First-principles data

Compound  Symmetry  System  Functional  Cell volume per atom [Å³ per atom]  measured
SrLaAgSSe2  Cmcm  -  r2SCAN  26.5  -
AgAlO₂  Pna2₁  -2.4% biaxial strain in the (001) plane  r2SCAN  12.4  unstrained AgAlO2 (Pna21): volume 12.73 Å³/atom (diffraction)